Computed values

| crystal | space group | system | functional | remark | result | measured |
|---|---|---|---|---|---|---|
| monoclinic Pb₃SnSSe₃ | Cm | - | vdW-DF3-opt1 | - | computed minimum direct band gap 0.384 eV | - |
| trigonal Ba₃In₃Ge₂SbO₁₄ | P321 | - | DD-r2SCANH+SOC | - | computed minimum direct band gap 5.809 eV | - |
| Cs2Mg2SnTe4 | C2/m | - | DD-RSH-CAM | - | computed minimum direct band gap 2.362 eV | - |
| triclinic Ag₂InGaSeTe₃ | P1 | at 4 GPa | HISS+SOC | - | computed minimum direct band gap 1.510 eV | - |
| orthorhombic Cs₃TaS₂Se₂ | Fmm2 | - | optB88-vdW | - | computed minimum direct band gap 2.521 eV | - |
| orthorhombic AgTlTe | Pnma | -0.8% biaxial strain in the (001) plane | DFT-LDA | - | computed minimum direct band gap 0.581 eV | - |
| cubic K₂LiAlH₆ | Fm-3m | at 4.5 GPa | hybrid DFT (HSE06) | - | computed minimum direct band gap 4.519 eV | - |
| monoclinic aluminum niobate | C2/m | - | B3PW91 | - | computed minimum direct band gap 5.645 eV | - |
| zinc-blende AlAs | F-43m | +2.4% shear strain between [001] and [110] | DFT (PBEsol) | - | computed minimum direct band gap 1.752 eV | unstrained AlAs (zincblende, F-43m): smallest direct gap 3.03 eV (300 K, excitonic gap, high impurity content, photoluminescence) |
| tetragonal InAl₄Sb₅ | I-4m2 | -0.8% biaxial strain in the (001) plane | DFT (PBEsol) | - | computed minimum direct band gap 1.024 eV | - |
| orthorhombic Al₅P₂As₂Sb | Imm2 | at 4 GPa | M06-2X | - | computed minimum direct band gap 3.718 eV | - |
| tetragonal NaLi₂AgI₄ | I-42m | -1.5% uniaxial strain along [110] | hybrid DFT (HSE06) | - | computed minimum direct band gap 4.200 eV | - |
| cubic Sr₂AlAsO₆ | Fm-3m | +2% uniaxial strain along [111] | hybrid DFT (HSE06) | - | computed minimum direct band gap 3.094 eV | - |
| monoclinic Ge₇Si | Cm | +4.5% shear strain between [100] and [010] | DFT-LDA | doubtful: the gap is so narrow that the bands may be crossed or inverted | computed minimum direct band gap 0.237 eV | - |
| orthorhombic Rb₄AuBr₃ | Cmmm | - | DFT-LDA | - | computed minimum direct band gap 3.345 eV | - |
| YScIn2N4 | I4/mmm | at 4 GPa | hybrid DFT (HSE06) | - | computed minimum direct band gap 1.408 eV | - |
| ScAlN2 | P-4m2 | -1% biaxial strain in the (001) plane | GW (G0W0 from HSE06) | - | computed minimum direct band gap 4.728 eV | - |
| Mg2AlNbO6 | I4/m | - | DD-r2SCANH+SOC | - | computed minimum direct band gap 6.156 eV | - |
| PbGe2Te3 | Cm | +2% biaxial strain in the (001) plane | mBJ | - | computed minimum direct band gap 1.112 eV | - |
| monoclinic Fr₂Na₃I₂Br₃ | C2/m | - | DD-PBE0 | - | computed minimum direct band gap 5.992 eV | - |
| cubic Rb₂LiAsF₆ | Fm-3m | - | evGW0@r2SCAN | - | computed minimum direct band gap 8.130 eV | - |
| trigonal HfPt₂O₆ | P-31m | - | r2SCANh | - | computed minimum direct band gap 2.978 eV | - |
| orthorhombic Sc₂InN₃ | Immm | +0.8% biaxial strain in the (010) plane | hybrid DFT (HSE06) | - | computed minimum direct band gap 2.836 eV | - |
| rhombohedral Cu₃NbS₃Se | R3m | - | evGW0@r2SCAN | - | computed minimum direct band gap 3.075 eV | - |
| trigonal Sn₃S₅Te | P31m | - | rSCAN | - | computed minimum direct band gap 1.415 eV | - |
| triclinic GeC₂N₂S₂ | P-1 | - | DD-r2SCANH+SOC | - | computed minimum direct band gap 3.598 eV | - |
| ZnAl2SnN4 | I-4 | on the lattice of ZnGa2SnN4 | hybrid DFT (HSE06) | - | computed minimum direct band gap 2.770 eV | - |
| C40 chromium disilicide | P6₂22 | at 15 GPa | LC-ωPBE | - | computed minimum direct band gap 6.235 eV | CrSi2 (P6222) at ambient pressure: smallest direct gap 0.67 eV (optical absorption) |
| monoclinic Y₂Se₃ (yttrium(III) selenide) | C2/m | +3% biaxial strain in the (001) plane, other dimensions held | hybrid DFT (HSE06) | - | computed minimum direct band gap 2.564 eV; strain energy 16.30 meV/atom; mean biaxial stress (tension positive) 2.812 GPa | - |
| monoclinic LaNbS₄ | P2/c | - | r2SCAN+D3(BJ) | - | computed minimum direct band gap 1.364 eV | - |
| delafossite silver gallium oxide | R-3m | -3% biaxial strain in the (0001) plane, other dimensions held | vdW-DF-C09 | - | computed minimum direct band gap 1.767 eV | unstrained AgGaO2 (Pna21): band gap 2.2 eV (powder) |
| Bi2WO6 | Aea2 | -2.25% uniaxial strain along [010], other dimensions held | CAM-B3LYP | - | computed minimum direct band gap 6.152 eV | - |